Simulation summary

r2SCAN predicts that OsO2F (C2221) has a volume per atom of 11 Å^3/atom.
r2SCAN+rVV10 gives Ba4 Hg1 P4 Zn1 (Cm) an E_f of -1.0 eV/atom.
r2SCAN gives Ge1 Mg1 Ni1 Ru1 (F4̄3m) a B0 of 171 GPa.
PBE0 gives Cs1 Fe1 O2 (I4̄2d) a maximum local magnetic moment of 3.71 μ_B, a magnetization of 0.00 T and a FM stabilisation energy against the most favourable competing order of -333 meV per magnetic atom. In experiments on Cs1 Fe1 O2 (Pbca), the ordered moment is 3.9 μB (for Fe, neutron powder diffraction).
r2SCAN gives NaBrO₃ (sodium bromate) (P2₁3) a net magnetic moment μ of 0.0 μB/atom.
r2SCAN gives Al1 F6 V1 (R3̄) a density of 3.44 g/cc, a formation energy with respect to competing phases of 10 meV/atom and a cohesive energy of 5.26 eV/atom.
r2SCAN gives C3 V4 (C2/c) a density of 5.70 g/cc, a formation energy with respect to competing phases of 6 meV/atom, a cohesive energy of 6.57 eV/atom and an electronic DOS g(EF) of 0.55 per eV per atom.
r2SCAN+rVV10 predicts that Cl4 Cs4 Se1 Sn1 (P1̄) has a density of 4.26 g/cc and a cohesive energy of 3.36 eV/atom.
r2SCAN+U gives F4 Ni1 Sr1 (Cmc2₁) a maximum local magnetic moment of 1.73 μ_B, a magnetization of 0.00 T and a FM stabilisation energy against the most favourable competing order of -31 meV per magnetic atom.
r2SCAN+rVV10 gives tavorite-type Fe(SO4)(OH) (C2/c) a transport spin polarization for the optimal current direction of 0.0 %, a largest altermagnetic band splitting of 0.00 eV, a mean altermagnetic band splitting of 0.000 eV and an E(lowest non-altermagnetic order) − E(lowest altermagnetic order) of -7.9 meV per magnetic atom.
r2SCAN predicts that Li1 Mg1 Pt1 Sb1 (F4̄3m) has a density of 8.32 g/cc, a cohesive energy of 3.35 eV/atom and an electronic DOS g(EF) of 0.30 per eV per atom.
r2SCAN gives Ge2 Ta3 W3 (R32) a B0 of 244 GPa.
r2SCAN gives hexagonal Ni₂In a net magnetic moment μ of 0.0 μB/atom.
r2SCAN+rVV10 predicts that Cs3CoBr5 (I4/mcm) (remark: the magnetic order is undecided) has a net magnetic moment μ of 0.3 μB/atom.
r2SCAN predicts that PbB₆ (lead hexaboride) (Pm3̄m) has a density of 6.05 g/cc and a cohesive energy of 5.62 eV/atom.
r2SCAN gives Ca2Fe2RuO8 (C2) (remark: the magnetic order is undecided) a net magnetic moment μ of 0.0 μB/atom.
r2SCAN+rVV10 gives AgHgOBr (P21/c) a formation energy with respect to competing phases of 24 meV/atom.
r2SCAN+rVV10 gives cubic mercury telluride (F4̄3m) a density of 7.84 g/cc, a cohesive energy of 1.78 eV/atom and an electronic DOS g(EF) of 0.005 per eV per atom. As measured, HgTe (F-43m) has a density of 8.04 g/cm³ (coloradoite) and a cohesive energy of 1.65 eV per atom.
HSE06 predicts that F7 Hg2 Rb3 (I4/mmm) has a calculated band gap Eg of 3.0 eV.
r2SCAN gives wolframite-type MnReO4 (P2/c) a maximum local magnetic moment of 3.99 μ_B, a magnetization of 0.70 T and a magnitude of the spin polarisation of the Fermi-level density of states of 100 %.
r2SCAN+rVV10 gives zinc-blende ZnTe a density of 5.70 g/cc and a cohesive energy of 2.63 eV/atom. When ZnTe (F-43m) is measured, the density is 5.636 g/cm³ (300 K) and the cohesive energy is 2.28 eV per atom (heats of formation).
r2SCAN+rVV10 gives CrWF6 (R-3) a formation energy with respect to competing phases of 150 meV/atom.
PBE gives SiC (silicon carbide) (Cm) a volume per atom of 11 Å^3/atom. As measured, SiC (R3m) has a volume of 10.36 Å³/atom (diffraction).
PBE predicts that La1 Pt1 (Fm3̄m) has a net magnetic moment μ of 0.0 μB/atom.
HSE06 gives Au1 F8 Pb1 (P1̄) a calculated band gap Eg of 2.4 eV.
r2SCAN gives Ni12 Ti1 Zr3 (P6̄m2) a density of 8.54 g/cc, a formation energy with respect to competing phases of 8 meV/atom, a cohesive energy of 5.29 eV/atom and an electronic DOS g(EF) of 0.17 per eV per atom.
r2SCAN+D3 predicts that Au1 Cl3 Rb1 (I4/mmm) has a volume per atom of 28 Å^3/atom.
PBE gives Co1 Gd1 Sn1 (Pnma) a net magnetic moment μ of 0.0 μB/atom.
r2SCAN predicts that Bi1 Nd1 O6 Ra2 (I4/m) (remark: 4f levels left out) has a calculated Eg^dir of 2.63 eV.
RPBE gives cubic perovskite cesium zinc trifluoride (compare: structure) a GGA-RPBE energy gap of 3.59 eV.
r2SCAN gives Ba3LaFe4O12 (R-3) a density of 6.57 g/cc, a formation energy with respect to competing phases of 28 meV/atom and a cohesive energy of 5.51 eV/atom.
HSE06 gives Hf1 Hg1 Se2 (P3̄m1) a calculated Eg^dir of 0.82 eV.